With the study of a defect (r²SCAN+rVV10, against HSE06's band edges), we obtain for Ge on S's site in Ag2Ga2Te3S (C2) an energy of formation of the defect with the Fermi energy at the gap centre, in the growth limit that favours it of 1.53 eV and a defect formation energy E_f (most stable site, EF at mid-gap, growth conditions favoring the defect) of 1.53 eV.
Calculations on Si2Se (Cmcm, no. 63) with r²SCAN+D4 yield an energy barrier for interlayer sliding of 4.36 meV Å⁻² and an interlayer sliding barrier (at the harder gap if there are two) of 4.36 meV Å⁻².
Calculations on ZrTiMo (Imma, no. 74) with r2SCAN meta-GGA yield an E_form of -0.07 eV atom⁻¹.
With r2SCAN meta-GGA, we obtain for CoPd7 (I4/mmm, no. 139) a largest atomic magnetic moment of 2.36 Bohr magnetons, a saturation magnetic polarisation Js of 0.44 T, a magnitude of the spin polarisation of the Fermi-level density of states of 51 % and an energy of the lowest non-ferromagnetic order relative to the ferromagnetic state of 47 meV per magnetic atom.
With DFT-LDA, we obtain for Ni3B (Pnma) a volume of 8.8 A^3/atom. Experiment gives it a volume of 9.48 Å³/atom (293 K, diffraction).
With r²SCAN+rVV10, we obtain for SrCa2Sc6O12 (P-3, no. 147) an electron effective mass for density of states calculations of 3.02 m_e, a valence-band DOS effective mass of 5.90 m_e, a minimum energy separation to the next conduction band for states near the CBM of 0.84 eV, a minimum directional electron effective mass of 0.34 m_e, a heaviest principal electron mass of 32 m_e and an energy separation between the CBM and the opposite-spin conduction band edge of 0.00 eV.
With r2SCAN meta-GGA, we obtain for SrNi2Al9 (20-21) (P6/mmm, no. 191) (spin polarisation off) a surface energy γ of 1.00 J m⁻².
Calculations on Na3BS3 (C2/c) with r²SCAN+rVV10 yield a net magnetization of 0.00 μ_B/atom.
Calculations on CuAl2-type diiron boride with r2SCAN meta-GGA yield an E_form of -0.25 eV atom⁻¹. When it is measured, the formation enthalpy is -17 kcal/mol (298 K).
Calculations on Ba2WO5 (001) (Pnma, no. 62) with r²SCAN+rVV10 yield an electron affinity (semilocal DFT) of 0.79 eV and an ionization energy (IE) calculated with a semilocal XC functional of 4.04 eV.
Calculations on the (100) surface plane of silver tetrachloroaurate (AgAuCl4) (C2/c, no. 15) with r²SCAN+D4 yield an ionization energy of 7.01 eV.
Calculations on Y2SiTe (R-3m, no. 166) with HSE06 hybrid DFT yield a net magnetization of 0.00 μ_B/atom.